marcasite-type RuAs2, uniaxial strain ∥ [001]: +1% | DFT-LDA | mean atomic volume 16 Å³/atom; vs measured: unstrained RuAs2 (Pnnm): volume = 16.61 Å³/atom (diffraction)
NbNi2 (Cmcm) | SevenNet-0 (machine-learned potential) | mean atomic volume 13 Å³/atom
Ba2 Cd1 O6 W1 (I4/m), external pressure of 4 GPa | r2SCAN meta-GGA | mean atomic volume 14 Å³/atom
As1 Bi1 Fr4 Sb4 (Fmm2) | PET-MAD-S 1.6 (machine-learned potential) | mean atomic volume 52 Å³/atom
Ti4Bi2Sb5As (Amm2) | PET-OMat-S (machine-learned potential) | mean atomic volume 22 Å³/atom
Mo2CrS2Se4 (P3m1) | DFT-LDA (remark: not the ground state; doubtful) | mean atomic volume 19 Å³/atom
As1 I1 Pb2 (R-3m) | r²SCAN+rVV10+SOC | mean atomic volume 32 Å³/atom
ordered Cs0.5Rb0.5SbF4 (C2) | GGA-PBEsol | mean atomic volume 20 Å³/atom
Cu4 In2 Mg1 Ti1 (P4/mmm) | GGA-PBEsol | mean atomic volume 15 Å³/atom
Pt8NiPd (P4/m), -0.8% biaxial strain in the (001) plane | HSE06 hybrid DFT (remark: doubtful) | mean atomic volume 15 Å³/atom
Mo5 Sc1 (Cmmm) | GGA-PBEsol | mean atomic volume 16 Å³/atom
Ag1 Ni1 P1 (I4/mmm) | DFT-LDA | mean atomic volume 13 Å³/atom